First-principles data

Within r2SCAN+rVV10, cubic InAs (#216) is found to have a formation energy of -0.36 eV per atom. Measurements on InAs (F-43m) find a formation enthalpy of -58.6 kJ/mol (298 K).
Within DFT (r2SCAN), Tl₃InZr₂O₁₀ (#31) is found to have a volume of 13.7 Å³ per atom.
The (100) surface of NiIrGe2 (P21/c) (no spin) was studied in r2SCAN+rVV10, where its work function equals 4.71 eV.
Ti₄Re₃Pd(201) surface (#123) was studied in DFT (r2SCAN), where its work function equals 4.23 eV.
Co₂Pt₂N(105) surface (#139) was studied in DFT (r2SCAN), where its surface energy equals 1.55 J/m².
Within r2SCAN+rVV10, Nb₃MoInB₄ (#71) is found to have a formation energy of -0.66 eV per atom.
Hf₅AuB₈Bi (#156) was studied in DFT (r2SCAN), where its volume equals 12.5 Å³ per atom.
KSn2I4Br (Cmcm) was studied in DFT (r2SCAN), where its density equals 3.87 g/cm³, its energy above competing phases equals 44 meV/atom and its cohesive energy equals 2.57 eV/atom.
Ag₂MgO₂ (#166) was studied in DFT (r2SCAN), where its magnetic moment equals 0.00 μB per atom.
Within DFT (r2SCAN), Co₄GeP₃ (#6) is found to have a density of 7.17 g/cm³, an energy above competing phases of 7 meV/atom, a cohesive energy of 4.55 eV/atom and a states at Fermi level of 0.31 per eV per atom.
Neutral V_{O} in SrMg₆Al₆Ti₂O₂₀ (#148) (under oxygen-rich conditions) was studied in r2SCAN+U, where its formation energy equals 6.66 eV.
Ni₃Bi₂S₂ (#199) was studied in r2SCAN+rVV10, where its magnetic moment equals 0.00 μB per atom.
Within r2SCAN+rVV10, GaAl₂BC₃ (#186) is found to have a magnetic moment of 0.00 μB per atom.
Cr₂Br₃Cl₃ (#146) was studied in r2SCAN+U+rVV10, where its magnetic moment equals 0.75 μB per atom.
CuInSe₂ (#15) was studied in r2SCAN+rVV10, where its calculated band gap equals 0.25 eV. When CuInSe2 (phase not stated) is measured, the band gap is 1.04 eV (direct, p-type).
Ba3SnS5 (I4/mcm) was studied in hybrid DFT (HSE06), where its calculated least direct gap equals 2.71 eV and its calculated band gap with spin-orbit coupling equals 2.71 eV.
Within r2SCAN+rVV10, rock salt ScP is found to have a formation energy of -1.71 eV per atom. When ScP (Fm-3m) is measured, the formation enthalpy is -343 kJ/mol, or -1.78 eV/atom (298 K, Knudsen effusion at 1767-2209 K).
(NH₄)₂InCl₅·H₂O (#62) was studied in r2SCAN+rVV10, where its binding energy of a hydrogen-like donor equals 205.17 meV, its orbital radius of a hydrogen-like donor equals 5.6 Å and its static permittivity that screens a point charge equals 7.0.
Mo₅SiAs₂(211) surface (#140) was studied in DFT (r2SCAN), where its work function equals 4.20 eV.
Within r2SCAN+rVV10, Nb₂NSe₂ (#166) (remark: the magnetic order is undecided) is found to have a magnetic moment of 0.07 μB per atom.
Within DFT (r2SCAN), Ba₇Sr₁₆CdFe₁₆N₃₂ (#1) is found to have a magnetic moment of 0.00 μB per atom.
Li₂Y₂Zr₅N₈(0001) surface (#164) was studied in DFT (r2SCAN), where its work function equals 1.55 eV.
The (0001) surface of Cu4Sn3Sb (P3m1) was studied in r2SCAN+rVV10, where its surface energy equals 0.40 J/m².
Within r2SCAN+rVV10, GaCr₂O₅ (#63) is found to have a volume of 10.7 Å³ per atom.